Computed values

compound	symmetry	system	theory	result	experiment
ScAl4N5	No. 119	-	PBEsol	lowest optical phonon at the zone centre (negative if imaginary) 141.5 cm⁻¹; mean electronic relative permittivity 5.208; mean lattice thermal conductivity at 300 K 94.40 W/(m K); lattice thermal conductivity across the c axis at 300 K 121.1 W/(m K); mean lattice thermal conductivity at 300 K with a single isotope of each element 94.49 W/(m K); long-wavelength refractive index (mean over directions) 2.282	Al0.8Sc0.2N (wurtzite, P63mc): refractive index = 2.124 (film, at 1550 nm, in the basal plane, prism coupling)
Cd2Hg2ZnS5	No. 8	-	r²SCAN	lowest optical phonon at the zone centre (negative if imaginary) 22.22 cm⁻¹	-
NiSbO2	No. 20	+1% strain applied along the [100] axis	PBEsol	lowest optical phonon at the zone centre (negative if imaginary) 70.94 cm⁻¹	-
HfVSi2O7	No. 5	at a pressure of 3 GPa	PBEsol	lowest optical phonon at the zone centre (negative if imaginary) 116.2 cm⁻¹	-